First-principles data

WC run on ZrTiN2 (P4/mmm), biaxial ε∥ = -2.4%, (001) plane finished: electronic density of states near the Fermi level (within about 0.2 eV) = 0.392 states/eV per atom, average vF = 7.628 10⁵ m/s, energy relative to the unstrained structure = 27.78 meV/atom, ⟨σ∥⟩ (tension positive) = -18.63 GPa
MACE-MPA-0 (machine-learned potential) run on Ta3WVC5 (Imm2), biaxial ε∥ = +1%, (001) plane finished: cell volume per atom = 11 Å^3/atom
DFT (PBEsol) run on AuInO2 (P63/mmc) (remark: without LO-TO splitting) finished: top zone-centre optical mode = 659 1/cm
DFT (r2SCAN) run on Ta3W3N4 (P4mm), +2.25% strain applied along the [001] axis finished: cell length a = 3.016 angstrom, c-axis lattice parameter = 13.02 angstrom, ρ = 16.13 g cm⁻³, mean nearest-neighbor separation = 2.189 angstrom, d_min(W–first shell) = 2.168 angstrom, maximum distance from W to its first-shell neighbors = 2.333 angstrom
GFN1-xTB (tight binding) run on 2H-NbS2 (P63/mmc) finished: cell volume per atom = 16 Å^3/atom
DFT (PBEsol) run on LiAlS2 (P3m1), biaxial ε∥ = +1.5%, (0001) plane (remark: without LO-TO splitting) finished: top zone-centre optical mode = 553 1/cm
PBE+D3(BJ) run on HfSnS2Se2 (P3m1), -1.2% biaxial strain in the (0001) plane finished: energy relative to the unstrained structure = 3.379 meV/atom, ⟨σ∥⟩ (tension positive) = -1.852 GPa
DFT-LDA run on Sc2Te2Se (I-4m2) finished: heat of formation = -1.1 eV atom⁻¹
PET-MAD-S 1.6 (machine-learned potential) run on La2AgInSb4 (P-4m2) (remark: without LO-TO splitting) finished: top zone-centre optical mode = 144 1/cm
DFT (r2SCAN) run on Lu2Ge2O5 (P-3m1) finished: harmonic mean of the directional hole effective masses = 1.571 m₀
DFT (PBE) run on BaSrNiO3 (Imm2) finished: magnetization M = 0.0 Bohr magnetons per atom
PBE+SOC run on Li2CdPb (Fm-3m) finished: calculated band-gap energy = 0.0 eV
PET-OMat-S+D3(BJ) (machine-learned potential) run on wurtzite ZnS, +0.75% strain applied along the [0001] axis finished: cell volume per atom = 20 Å^3/atom [observed: unstrained ZnS (P63mc): volume = 19.81 Å³/atom (diffraction)]
DFT (PBEsol) run on BaIr2P2 (I4/mmm) finished: electronic density of states near the Fermi level (within about 0.2 eV) = 0.511 states/eV per atom
DFT (PBE) run on InAlAsSb (R3m), biaxial ε∥ = -2.4%, (0001) plane finished: energy relative to the unstrained structure = 11.64 meV/atom, ⟨σ∥⟩ (tension positive) = -2.731 GPa
DFT (PBE) run on V2PBr (Amm2), at 10 GPa finished: magnetization M = 0.0 Bohr magnetons per atom